First-principles data

crystal & space group & case & method & formation energy from the elements [eV/atom] & measured \\
\hline
Bi10Mo3O24 & C2 & - & r²SCAN & -1.63 & - \\
In2O3 (diindium trioxide) & C2/m & without spin polarization & r²SCAN & -1.76 & In2O3 (Ia-3): formation enthalpy -221.3 kcal/mol (298 K) \\
MgPtBi & F-43m & - & r2SCANh & -0.65 & - \\
Cd3ZnS4 & Pmn21 & - & r²SCAN & -0.85 & - \\
CdI2-type zirconium(IV) telluride & - & - & optB86b-vdW & -0.90 & formation enthalpy -294.1 kJ/mol (powder, 298.15 K, fluorine combustion calorimetry) \\
Li2Ga7 & R3m & - & r²SCAN & -0.23 & - \\
DyBiSe3 & R3m & - & HSE06+D3 & -1.26 & - \\
Ca7CuV8O16 & C2/m & - & r2SCAN+U & -2.56 & - \\
Zr3Cu4Ga4 & Immm & - & r²SCAN & -0.48 & - \\
Ca2CdS3 & Fdd2 & - & r²SCAN & -1.68 & - \\
Cu6SnO8 & Fm-3m & - & r²SCAN & -0.94 & - \\
NaAu(SeO3)2 & P-1 & - & HSE & -0.77 & - \\
BiAsO4 (bismuth orthoarsenate) & P2_1/c & - & r²SCAN & -1.42 & BiAsO4 (phase not stated): formation enthalpy -795.21 kJ/mol (298.15 K) \\
ScPd5Se & P4/mmm & - & r²SCAN & -0.62 & - \\
BaNb4O6 & P4/mmm & - & r²SCAN & -2.67 & - \\
ordered CdSe0.8S0.2 & Imm2 & - & r2SCAN+rVV10 & -0.73 & - \\